With MACE-MPA-0 (machine-learned potential), we obtain for monoclinic PbCuLiK2O4 in Cm a compression modulus of 48 GPa.
With PBEsol, we obtain for D03 GaMn3 (+3% biaxial strain in the (111) plane) a V/N of 12.2 A^3/atom.
Calculations on tetragonal AlNaSe2 in I-42d with r²SCAN yield a V/N of 26.1 A^3/atom. As measured, AlNaSe2 (C2/c) has a volume of 24.88 Å³/atom (diffraction).
Calculations on Ti5Zn3 in Cmmm with HSE06 yield a V/N of 15.9 A^3/atom.
With PBEsol, we obtain for monoclinic Ba2N6BrF in Pm a formation energy from the elements of -1.14 eV per atom.
With r²SCAN, we obtain for a free-standing 2D crystal of InSe (indium(II) selenide) an electron affinity χ of 4.27 eV.
Calculations on palmierite-type barium orthovanadate (-0.5% uniaxial strain along [1-100]) with HSE06 yield a theoretical direct gap Eg,dir of 5.515 eV and an optical transition energy (median) of 9.387 eV. As measured, unstrained Ba3V2O8 (R-3m) has a band gap of 3.57 eV (powder, UV-vis diffuse reflectance).
Calculations on rhombohedral SrIn2CaCl6 in R3 with PET-OMAD-S (machine-learned potential) yield a polycrystalline shear modulus in the Voigt-Reuss-Hill approximation of 7.03 GPa, a polycrystalline Young's modulus (Hill) of 18.92 GPa, an elastic stiffness constant C11 of 34.33 GPa, an elastic stiffness constant C12 of 23.44 GPa, an elastic stiffness constant C13 of 15.83 GPa and an elastic stiffness constant C33 of 19.87 GPa.
Calculations on tetragonal CuNi2Co3 in P4mm with PET-OMat-S (machine-learned potential) yield a lowest ω_opt(Γ) (< 0 if imaginary) of 101.7 1/cm.
With PBEsol, we obtain for La3Cr2N6 in I4/mmm (spins alternating (100) planes) a magnetization M of 0.00 μB/atom.
Calculations on tetragonal Ti4O5 in I4/m (-1% biaxial strain in the (100) plane) with GFN1-xTB (tight binding) yield a near-Fermi-level density of states (DOS, window half-width ≈ 0.2 eV) of 2.151 states/eV per atom, an E_strain of 0.032 meV per atom and a ⟨σ∥⟩ (tension positive) of 0.546 GPa.
With HSE06, we obtain for NbCo2 in P63/mmc (+1.6% biaxial strain in the (0001) plane, other dimensions held) a theoretical VBM–CBM gap of 0.00 eV. When unstrained NbCo2 (MgCu2 type, Fd-3m) is measured, the band gap is 0 eV (a metal, no gap).
With rev-vdW-DF2, we obtain for orthorhombic Ge2SnC2 in Imm2 a formation energy from the elements of 0.75 eV per atom.
With GFN1-xTB (tight binding), we obtain for Pb5HgSe6 in C2/m (+0.75% biaxial strain in the (001) plane) an E_strain of 0.787 meV per atom and a ⟨σ∥⟩ (tension positive) of 0.668 GPa.
With r²SCAN, we obtain for orthorhombic Mn2NbZr2 in Immm a formation energy from the elements of 0.11 eV per atom.
Calculations on tetragonal InLa2O2 in I4/mmm (+0.8% biaxial strain in the (001) plane) with HSEsol yield a theoretical VBM–CBM gap of 0.00 eV.
With MACE-MPA-0+D3(BJ) (machine-learned potential), we obtain for triclinic Li4H16PN3C4O12 in P1 (remark: doubtful: it relaxed to a cell whose proportions differ from the given one's by over 8%) a V/N of 10.0 A^3/atom.
With SevenNet-0 (machine-learned potential), we obtain for ZrNbPt2Pd4 in P4/mmm a compression modulus of 203 GPa.
Calculations on monoclinic PtHf2S2Se4 in Cm with rev-vdW-DF2 yield a V/N of 23.0 A^3/atom.
Calculations on rhombohedral AlInSb2 in R3m (-1% biaxial strain in the (0001) plane) with r²SCAN yield a lowest ω_opt(Γ) (< 0 if imaginary) of 41.64 1/cm.
Calculations on Zr3Nb2C4 in C2/m with PET-MAD-S 1.6 (machine-learned potential) (remark: without LO-TO splitting) yield a highest phonon wavenumber at q = 0 (without LO–TO splitting) of 637 1/cm.
With MACE-MPA-0 (machine-learned potential), we obtain for monoclinic Cr2V2C3 in C2/m a lowest ω_opt(Γ) (< 0 if imaginary) of 210.0 1/cm.
Calculations on orthorhombic Ca2CuO3 (dicalcium cuprate) in Immm with HSE06 yield a V/N of 12.5 A^3/atom. Experiment gives it a volume of 12.56 Å³/atom (diffraction).
With HSE06+D3, we obtain for AtBr2F in Cmc21 (remark: doubtful: it relaxed to a cell whose proportions differ from the given one's by over 8%) a theoretical direct gap Eg,dir of 2.328 eV and a mh* (harmonic average over directions) of 1.807 mₑ.
With HSE06, we obtain for Nb6AgPd3 in Amm2 a V/N of 16.9 A^3/atom.
Calculations on orthorhombic Al6AsSb5 in Pmm2 with PET-OMat-S (machine-learned potential) yield a V/N of 29.0 A^3/atom.
With r²SCAN, we obtain for hexagonal PdLa2As2 in P6_3/mmc (+3% biaxial strain in the (0001) plane, other dimensions held) an E_strain of 29.20 meV per atom and a ⟨σ∥⟩ (tension positive) of 5.807 GPa.
Calculations on tetragonal MoSr2O5 in I4mm with AM05 yield a mh* (harmonic average over directions) of 3.356 mₑ.
Calculations on Mg2Cd5Se2Te5 in R3m with r²SCAN yield an electron effective mass m* of 0.14 mₑ.
With WC, we obtain for ErTiSi in P4/nmm a near-Fermi-level density of states (DOS, window half-width ≈ 0.2 eV) of 6.124 states/eV per atom, a spin polarization around the Fermi energy of -83.55 % and a maximum atom-resolved spin moment of 2.522 μB. As measured, ErTiSi (P4/nmm) has an ordered moment of 8.4 μB (for Er, give or take 0.5, at 2 K, by neutron diffraction, on a powder).
With mBEEF, we obtain for Ti5Ga2N3 in R-3m (at 4 GPa) a theoretical VBM–CBM gap of 0.00 eV.
Calculations on tetragonal MoTa5Si4 in P4/m with PBEsol yield a formation energy from the elements of -0.57 eV per atom.